- HfScN (P3m1): r²SCAN maximum magnetic moment on an individual atom 0.11 μ_B, J$_s$ 0.08 T, spin polarization ratio at the Fermi energy (absolute value) 55 %
- Fe$_4$Bi$_2$O$_9$ (Pbam): r²SCAN maximum magnetic moment on an individual atom 3.82 μ_B, J$_s$ 0.00 T, E(lowest non-FM order) − E(FM) -284 meV per magnetic atom [observed: ordered moment 3.52 μB (single crystal, for Fe, 15 K, single-crystal neutron diffraction)]
- LaSi (I4$_1$/amd): r2SCAN+rVV10 maximum magnetic moment on an individual atom 0.20 μ_B, J$_s$ 0.00 T, spin polarization ratio at the Fermi energy (absolute value) 0.00 %, E(lowest non-FM order) − E(FM) -18 meV per magnetic atom
- Cu6Al19Se32 (P-4): r²SCAN (remark: the magnetic order is undecided) maximum magnetic moment on an individual atom 0.10 μ_B, J$_s$ 0.01 T, spin polarization ratio at the Fermi energy (absolute value) 70 %
- Mn3Si (I4mm): r²SCAN maximum magnetic moment on an individual atom 3.16 μ_B, J$_s$ 0.00 T, spin polarization ratio at the Fermi energy (absolute value) 0.00 % [observed: Mn3Si (D0_3, Fm-3m): ordered moment 0.19 μB (for Mn, 4.2 K, B/D sites)]
- Fe2O(NO3)4 (Fdd2): r2SCAN+U+rVV10 maximum magnetic moment on an individual atom 3.70 μ_B, J$_s$ 0.00 T, E(lowest non-FM order) − E(FM) -157 meV per magnetic atom
- lanthanum iron garnet (Fe$_5$La$_3$O$_{12}$): r2SCAN+U maximum magnetic moment on an individual atom 3.99 μ_B, J$_s$ 0.22 T, E(lowest non-FM order) − E(FM) -195 meV per magnetic atom
- AlCo$_2$Pa (Fm$\bar{3}$m): r²SCAN maximum magnetic moment on an individual atom 1.32 μ_B, J$_s$ 0.37 T, spin polarization ratio at the Fermi energy (absolute value) 68 %, E(lowest non-FM order) − E(FM) 137 meV per magnetic atom
- Ba6CaNi2W3O18 (P-3m1): r2SCAN+U maximum magnetic moment on an individual atom 1.74 μ_B, J$_s$ 0.00 T, E(lowest non-FM order) − E(FM) -5 meV per magnetic atom
- bixbyite-type Fe$_2$O$_3$: HSE06 maximum magnetic moment on an individual atom 4.01 μ_B, J$_s$ 0.00 T [observed: ordered moment 4.02 μB (for Fe, 10 K, neutron powder diffraction); Fe2O3 (cubic spinel, Fd-3m): saturation magnetisation 0.503 T (approximate, acicular particles)]
- Nb3Fe3Al2 (R-3m): r²SCAN maximum magnetic moment on an individual atom 2.42 μ_B, J$_s$ 0.00 T, spin polarization ratio at the Fermi energy (absolute value) 0.00 %, E(lowest non-FM order) − E(FM) -32 meV per magnetic atom
- Si24O48(O2) (P4/mmm): r²SCAN (remark: the magnetic order is undecided) maximum magnetic moment on an individual atom 0.57 μ_B, J$_s$ 0.01 T, E(lowest non-FM order) − E(FM) 0.0 meV per magnetic atom
- Mn$_3$BaKAs$_3$ (P4/nmm): r2SCAN+rVV10 maximum magnetic moment on an individual atom 3.95 μ_B, J$_s$ 0.00 T, E(lowest non-FM order) − E(FM) -436 meV per magnetic atom
- Ni$_3$Ca$_2$Sr (C2/m): r2SCAN+rVV10 (remark: the magnetic order is undecided) maximum magnetic moment on an individual atom 0.19 μ_B, J$_s$ 0.03 T, spin polarization ratio at the Fermi energy (absolute value) 20 %, E(lowest non-FM order) − E(FM) 0.0 meV per magnetic atom
- Co$_2$Mn (I4/mmm): r²SCAN maximum magnetic moment on an individual atom 3.42 μ_B, J$_s$ 2.35 T, spin polarization ratio at the Fermi energy (absolute value) 23 %, E(lowest non-FM order) − E(FM) 263 meV per magnetic atom
- Sr3Yb2As3 (P63/mcm): r2SCAN+rVV10 (remark: the magnetic order is undecided) maximum magnetic moment on an individual atom 0.06 μ_B, J$_s$ 0.05 T
- Ir$_2$FeMg (Fm$\bar{3}$m): r²SCAN maximum magnetic moment on an individual atom 3.42 μ_B, J$_s$ 0.87 T, spin polarization ratio at the Fermi energy (absolute value) 51 %, E(lowest non-FM order) − E(FM) 34 meV per magnetic atom
- Cr$_2$MnO$_8$ (P$\bar{3}$): r2SCAN+U+rVV10 (remark: the magnetic order is undecided) maximum magnetic moment on an individual atom 2.52 μ_B, J$_s$ 0.25 T, E(lowest non-FM order) − E(FM) 0.0 meV per magnetic atom
- NiAl6TiO12 (P-1): r²SCAN maximum magnetic moment on an individual atom 1.62 μ_B, J$_s$ 0.00 T, E(lowest non-FM order) − E(FM) -1 meV per magnetic atom
- Sn$_5$Ni$_{25}$CsTe$_{10}$ (P4/mmm): r2SCAN+rVV10 (remark: the magnetic order is undecided) maximum magnetic moment on an individual atom 0.18 μ_B, J$_s$ 0.04 T, spin polarization ratio at the Fermi energy (absolute value) 1 %, E(lowest non-FM order) − E(FM) 0.0 meV per magnetic atom
- Ge2Ru3O10 (P21/c): r²SCAN maximum magnetic moment on an individual atom 1.08 μ_B, J$_s$ 0.00 T, E(lowest non-FM order) − E(FM) -14 meV per magnetic atom
- Co$_3$Fe$_{13}$ (P4/mmm): r²SCAN maximum magnetic moment on an individual atom 2.84 μ_B, J$_s$ 2.52 T, spin polarization ratio at the Fermi energy (absolute value) 47 %, E(lowest non-FM order) − E(FM) 195 meV per magnetic atom
- V$_3$NiCsO$_9$ (P$\bar{6}$c2): r²SCAN (remark: the magnetic order is undecided) maximum magnetic moment on an individual atom 1.62 μ_B, J$_s$ 0.10 T, E(lowest non-FM order) − E(FM) 0.0 meV per magnetic atom
- Mn$_2$GeO$_6$ (Pmma): r²SCAN maximum magnetic moment on an individual atom 2.42 μ_B, J$_s$ 0.00 T, E(lowest non-FM order) − E(FM) -49 meV per magnetic atom
- Zr$_{10}$Sc$_5$Cu$_4$N$_{20}$ (C2/m): r²SCAN (remark: the magnetic order is undecided) maximum magnetic moment on an individual atom 0.14 μ_B, J$_s$ 0.02 T, spin polarization ratio at the Fermi energy (absolute value) 59 %
- K5Cr8S16 (R-3m): r²SCAN (remark: the magnetic order is undecided) maximum magnetic moment on an individual atom 2.73 μ_B, J$_s$ 0.38 T, spin polarization ratio at the Fermi energy (absolute value) 100 %, E(lowest non-FM order) − E(FM) 0.0 meV per magnetic atom
- GaTi$_2$Hf (P$\bar{3}$m1): r²SCAN maximum magnetic moment on an individual atom 0.53 μ_B, J$_s$ 0.00 T, spin polarization ratio at the Fermi energy (absolute value) 0.00 %
- CrTa16Mo7O48 (P1): r2SCAN+U (remark: the magnetic order is undecided) maximum magnetic moment on an individual atom 3.17 μ_B, J$_s$ 0.00 T, E(lowest non-FM order) − E(FM) -10.9 meV per magnetic atom
- rocksalt AmN: r²SCAN maximum magnetic moment on an individual atom 5.60 μ_B, J$_s$ 2.23 T, spin polarization ratio at the Fermi energy (absolute value) 100 %, E(lowest non-FM order) − E(FM) 225 meV per magnetic atom
- Cr$_8$Se$_{13}$ (P3): r²SCAN maximum magnetic moment on an individual atom 2.83 μ_B, J$_s$ 0.28 T, spin polarization ratio at the Fermi energy (absolute value) 65 %, E(lowest non-FM order) − E(FM) -6 meV per magnetic atom
- Sn$_2$Rh$_3$RuFe$_2$ (Pn$\bar{3}$m): r²SCAN maximum magnetic moment on an individual atom 3.39 μ_B, J$_s$ 0.81 T, spin polarization ratio at the Fermi energy (absolute value) 54 %, E(lowest non-FM order) − E(FM) 24 meV per magnetic atom
- PtNi$_3$ (P6$_3$/mmc): r²SCAN maximum magnetic moment on an individual atom 0.88 μ_B, J$_s$ 0.69 T, spin polarization ratio at the Fermi energy (absolute value) 69 %, E(lowest non-FM order) − E(FM) 48 meV per magnetic atom [observed: Ni0.75Pt0.25 (alloy): saturation moment per atom 0.44 μB]